Calculated properties

Task: estimate the WC result for 4H-zinc sulfide (space group P6<sub>3</sub>mc).
Answer: calculated minimum direct band gap 1.867 eV
Measurements on ZnS (P63mc) find a band gap of 3.85 eV (4H).

Task: estimate the PBE result for WC-type niobium nitride (biaxially strained by -4.5% in the (0001) plane).
Answer: density of states within about 0.2 eV of the Fermi energy 0.089 states/eV per atom, ΔE vs. the undeformed cell 111.8 meV/atom and half-trace of the in-plane stress tensor (compression negative) -38.74 GPa

Task: estimate the SevenNet-l3i5 (machine-learned potential) result for monoclinic B<sub>3</sub>N<sub>4</sub>Sc (space group Cm).
Answer: E<sub>form</sub> -1.02 eV per atom

Q: What does r²SCAN give for niobium?
A: The mean atomic volume is 17.9 Å^3/atom.
Experiment gives it a volume of 17.98 Å³/atom (diffraction).

Q: What does vdW-DF2 give for aluminum antimonide?
A: The G<sub>H</sub> is 26.73 GPa, the Young's modulus (Voigt–Reuss–Hill average) is 65.49 GPa, the elastic stiffness constant C<sub>11</sub> is 64.99 GPa, the elastic stiffness constant C<sub>12</sub> is 27.06 GPa and the elastic stiffness constant C<sub>44</sub> is 33.64 GPa.
When AlSb (F-43m) is measured, the shear modulus is 31.1 GPa (zincblende, isotropic polycrystal average), the Young's modulus is 79.4 GPa (zincblende, isotropic polycrystal average), the C11 is 89.4 GPa (cubic ZnS structure), the C12 is 43.41 GPa (single crystal, 298 K) and the C44 is 41.55 GPa (sphalerite, 300 K, ultrasonic wave propagation).

Q: What does LDA give for WC-type zirconium monotelluride (biaxially strained by +0.75% in the (0001) plane)?
A: The mean carrier speed at the Fermi energy is 2.855 10⁵ m/s, the ΔE vs. the undeformed cell is 1.141 meV/atom and the half-trace of the in-plane stress tensor (compression negative) is 0.976 GPa.

Task: estimate the PBEsol result for a sheet of SnSiS2Se2 (+2.4% biaxial strain in its plane) (remark: doubtful).
Answer: conduction band minimum below the vacuum level 5.74 eV

Q: What does PET-OMAD-S (machine-learned potential) give for Ti3Si5C8 (space group P-4)?
A: The G<sub>H</sub> is 79.66 GPa, the Young's modulus (Voigt–Reuss–Hill average) is 209.7 GPa, the elastic stiffness constant C<sub>11</sub> is 276.3 GPa, the elastic stiffness constant C<sub>12</sub> is 144.3 GPa, the elastic stiffness constant C<sub>13</sub> is 151.4 GPa and the elastic stiffness constant C<sub>33</sub> is 266.8 GPa.

Task: estimate the PBE+D3(BJ) result for trigonal ordered In<sub>0.5</sub>Al<sub>0.5</sub>N (space group P3m1) (biaxially strained by +1% in the (0001) plane).
Answer: calculated energy band gap 1.05 eV
Experiment gives In0.5Al0.5N (alloy, wurtzite, P63mc) an optical gap of 2.56 eV (film, sputtered on sapphire, degenerate n-type 10^20-10^21 cm-3, Burstein-Moss shifted).

Task: estimate the PBE result for hexagonal AgAs<sub>2</sub>CuEu<sub>2</sub> (space group P-6m2) (fixed Eu<sub>2</sub>AgCuP<sub>2</sub> cell).
Answer: maximum site-projected spin moment 6.994 Bohr magnetons

Q: What does PET-MAD-S 1.6 (machine-learned potential) give for cubic Au<sub>3</sub>In (space group Pm-3m)?
A: The E<sub>form</sub> is -0.10 eV per atom.

Task: estimate the PBE+D3(BJ) result for monoclinic H<sub>2</sub>KLiO<sub>2</sub> (space group C2).
Answer: a 6.937 Å, b-axis length 6.870 Å, ρ 1.752 g cm⁻³, mean NN distance 1.383 Å and lattice angle β of the conventional cell 101.4 degrees

Task: estimate the PBEsol result for orthorhombic ordered PtSn<sub>0.5</sub>Si<sub>0.5</sub> (space group Pmn2<sub>1</sub>) ((001)-plane biaxial strain: +2%, cell clamped out of plane).
Answer: density of states within about 0.2 eV of the Fermi energy 0.302 states/eV per atom and half-trace of the in-plane stress tensor (compression negative) 6.346 GPa

Q: What does GFN1-xTB (tight binding) give for an isolated sheet of ordered Zr<sub>0.5</sub>Ti<sub>0.5</sub>Se<sub>2</sub> (+1.6% in-plane biaxial strain) (remark: without LO-TO splitting)?
A: The maximum zone-center phonon frequency (no LO-TO splitting) is 229 cm-1.

Task: estimate the LDA result for monoclinic ordered SnS<sub>0.75</sub>Se<sub>1.25</sub> (space group Cm) (biaxially strained by -3% in the (010) plane).
Answer: mean atomic volume 22.4 Å^3/atom

Q: What does revTPSS give for cubic CaO<sub>6</sub>Sn<sub>2</sub>Sr (space group Fm-3m) (at p = 2.5 GPa)?
A: The mean atomic volume is 13.2 Å^3/atom.

Q: What does SCAN give for hexagonal AuGeLu (space group P6<sub>3</sub>mc)?
A: The mean atomic volume is 19.3 Å^3/atom.
When AuGeLu (P63mc) is measured, the volume is 19.68 Å³/atom (diffraction).

Task: estimate the LDA result for rhombohedral Al<sub>2</sub>B<sub>2</sub>O<sub>7</sub>Sr (space group R32) (remark: doubtful).
Answer: hole conductivity effective mass (directional harmonic mean) 4.553 m_e

Task: estimate the LDA result for CsBa2PI2 (space group P-6m2) (on the lattice of CsBa2PBr2).
Answer: mean NN distance 3.272 Å and average distance from the I site to its 6 nearest neighbors 3.480 Å

Task: estimate the HSE06@PBE result for hexagonal MoS<sub>2</sub>Se<sub>2</sub>W (space group P-6m2) (biaxially strained by +3% in the (0001) plane).
Answer: calculated energy band gap 0.58 eV
As measured, MoS2Se2W (alloy, P63/mmc) has an optical gap of 1.74 eV (nanostructure, UV-Vis absorbance).

Q: What does PBEsol give for orthorhombic Mo<sub>7</sub>Si<sub>8</sub>Zr (space group Pmmm) (fixed ZrTi<sub>7</sub>Si<sub>8</sub> cell)?
A: The density of states within about 0.4 eV of the Fermi energy is 0.759 states/eV per atom.

Q: What does SevenNet-0 (machine-learned potential) give for Sr3MgSi8 (space group R32) (remark: doubtful: it relaxed to a cell whose proportions differ from the given one's by over 8%)?
A: The K<sub>0</sub> is 57 GPa.

Q: What does HSE06@PBE give for Hf2ZrGeO8 (space group P2/m) (-1.5% biaxial strain in the (001) plane, other dimensions held)?
A: The calculated minimum direct band gap is 4.607 eV.

Task: estimate the SCAN result for NiAs-type chromium antimonide (space group P6<sub>3</sub>/mmc) (antiferromagnetic order between adjacent (0001) planes) (remark: doubtful: it includes the strain energy of another functional's geometry).
Answer: energy difference ΔE relative to the ferromagnetically initialised solution -104.0 meV per Cr atom

Q: What does PBEsol give for tetragonal HfN<sub>8</sub>Si<sub>5</sub> (space group I-4)?
A: The CBM effective mass is 0.82 m_e.

Q: What does PBE give for BaTiO3 (space group Amm2)?
A: The mean atomic volume is 13.5 Å^3/atom.
When it is measured, the volume is 12.87 Å³/atom (diffraction).

Q: What does MACE-MPA-0 (machine-learned potential) give for trigonal Ba<sub>2</sub>O<sub>9</sub>SrZr<sub>3</sub> (space group P-3m1)?
A: The lowest zone-center optical phonon frequency (negative if imaginary) is -106.8 cm-1.

Task: estimate the GW (G₀W₀@PBE) result for rhombohedral ordered InTe<sub>0.5</sub>Se<sub>0.5</sub> (space group R3m) (remark: doubtful: the result may have an error that comes from the set-up or the analysis).
Answer: calculated minimum direct band gap 0.193 eV

Q: What does MACE-MPA-0 (machine-learned potential) give for tetragonal AuFeV<sub>2</sub> (space group P4/mmm)?
A: The E<sub>form</sub> is 0.03 eV per atom.

Q: What does LDA give for tetragonal Mo<sub>4</sub>Nb (space group I4/mmm) (remark: doubtful: it includes the strain energy of another functional's geometry)?
A: The E<sub>form</sub> is 0.32 eV per atom.

Task: estimate the PBEsol result for SrRu2GeO6 (space group P4/mmm) (at 2 GPa).
Answer: mean atomic volume 11.6 Å^3/atom

Q: What does GLLB-SC give for ordered In0.5Ga0.25Al0.25P (space group P-4m2)?
A: The hole conductivity effective mass (directional harmonic mean) is 0.259 m_e.